DFT results

Q: What does HSE06 give for cubic CuZn3Te4 [P-43m, cubic] ((110) in-plane biaxial strain of +1%) (remark: doubtful: the k-mesh, or the interpolation on it, may be too coarse)?
A: The density of states within about 0.2 eV of the Fermi energy is 0.400 states/eV per atom.

Q: What does SCAN give for NiSi2 [P4/mmm] (remark: doubtful: it includes the strain energy of another functional's geometry)?
A: The ΔEf is -0.15 eV atom⁻¹.
Experiment gives NiSi2 (Fm-3m) a formation enthalpy of -94.5 kJ/mol (298 K).

Task: estimate the r²SCAN result for trigonal Ba2CaMg6Sb6 [P-31m, trigonal].
Answer: mean atomic volume 31.3 Å³/atom

Task: estimate the PBEsol+U result for rhombohedral TlMnF6 [R-3, rhombohedral] (in the TlCoF6 lattice) (remark: doubtful: the result may owe much to the strain of another method's geometry).
Answer: max. atomic spin moment ms 2.929 μ_B

Q: What does rSCAN give for tetragonal NbSn2 [I4/mcm, tetragonal]?
A: The mean atomic volume is 22.5 Å³/atom.
As measured, NbSn2 (Fddd) has a volume of 22.19 Å³/atom (diffraction).

Task: estimate the PET-OMAD-S (machine-learned potential) result for trigonal MgZn5S3Te3 [P3m1, trigonal] (remark: without LO-TO splitting).
Answer: maximum zone-center phonon frequency (no LO-TO splitting) 375 cm⁻¹

Task: estimate the PBEsol+DMFT result for BaRu2BGe2 [P4/mmm].
Answer: theoretical bandgap 0.00 eV

Task: estimate the PBEsol result for tetragonal BaGeF4 [P4/mmm, tetragonal].
Answer: ΔEf -2.88 eV atom⁻¹

Task: estimate the HSE06 result for rhombohedral Al2B5N6P [R3m, rhombohedral] (remark: doubtful).
Answer: theoretical Eg (direct) 2.139 eV

Q: What does r2SCAN+D3(BJ)-ATM+SOC give for Ag2CuAsTe4 [I-4] (+2% biaxial strain in the (110) plane, other dimensions held)?
A: The density of states within about 0.2 eV of the Fermi energy is 0.236 states/eV per atom.

Q: What does MEAM (force field) give for fcc Ir [Fm-3m] (+1.6% biaxial strain in the (111) plane, other dimensions held)?
A: The strain energy Es is 19.55 meV atom⁻¹ and the mean in-plane normal stress in the tension-positive convention is 13.18 GPa.

Task: estimate the r2SCAN+D3(BJ)-ATM result for orthorhombic RbBa2TaO5 [Immm, orthorhombic].
Answer: direction-averaged optical dielectric constant 3.863 and long-wavelength refractive index n∞ averaged over polarisation directions 1.965

Task: estimate the BLYP result for hexagonal Y3CuIn2Al3 [P-62m, hexagonal].
Answer: mean atomic volume 23.1 Å³/atom

Task: estimate the r²SCAN result for Zn2GaAl3O8 [R-3m] (-1.2% biaxial strain in the (0001) plane).
Answer: ε⊥ (normal to the (0001) plane) 0.690 %

Q: What does HSE06 give for tetragonal LaAg2Sn2 [I4/mmm, tetragonal]?
A: The density of states within about 0.2 eV of the Fermi energy is 0.199 states/eV per atom.

Task: estimate the SevenNet-l3i5 (machine-learned potential) result for orthorhombic PbSnSeS [Pmm2, orthorhombic] ((100) in-plane biaxial strain of +1%) (remark: without LO-TO splitting).
Answer: maximum zone-center phonon frequency (no LO-TO splitting) 200 cm⁻¹

Q: What does r²SCAN give for cubic MgIn3O [Pm-3m, cubic] (in the MgY3O lattice)?
A: The wavenumber of the lowest-lying optical phonon at the Brillouin zone centre (negative if imaginary) is -138.7 cm⁻¹.

Q: What does HSE06+D3 give for InAlCl6 [C2] (-0.5% biaxial strain in the (001) plane)?
A: The mean atomic volume is 25.2 Å³/atom.

Q: What does PBEsol give for SrIr3B2 [P6/mmm] (on the lattice of BaIr3B2)?
A: The density of states within about 0.2 eV of the Fermi energy is 0.180 states/eV per atom.

Q: What does r²SCAN give for tetragonal Mg3La [I4/mmm, tetragonal]?
A: The density ρ is 3.224 g/cm³, the mean nearest-neighbor separation is 3.240 Å, the lattice parameter a is 5.122 Å, the c lattice constant is 16.64 Å and the average distance from the La site to its 14 nearest neighbors is 3.519 Å.

Task: estimate the SevenNet-0 (machine-learned potential) result for orthorhombic Nb3Al5 [Cmmm, orthorhombic] (remark: doubtful: it relaxed to a cell whose proportions differ from the given one's by over 8%).
Answer: ΔEf -0.41 eV atom⁻¹

Q: What does vdW-DF3-opt2 give for tetragonal NaCa2AlS4 [I-42m, tetragonal]?
A: The orientationally averaged effective hole mass (harmonic average) is 1.690 mₑ.

Task: estimate the PBEsol result for tetragonal LuZrGe [P4/nmm, tetragonal].
Answer: mean atomic volume 21.4 Å³/atom

Task: estimate the PBEsol result for rhombohedral Mo2Cr3Fe [R-3m, rhombohedral] (pressure: 12 GPa).
Answer: density of states within about 0.2 eV of the Fermi energy 1.387 states/eV per atom